| compound | space group | functional | enthalpy of formation [eV atom⁻¹] | expt. |
|---|---|---|---|---|
| CaVCrB$_6$ | Imm2, No. 44 | DFT (r2SCAN) | -0.52 | - |
| CsPbI$_3$ | Cmcm, No. 63 | hybrid DFT (HSE06) | -1.21 | CsPbI3 (Pnma): formation enthalpy = -538.9 kJ/mol (solution calorimetry in DMSO) |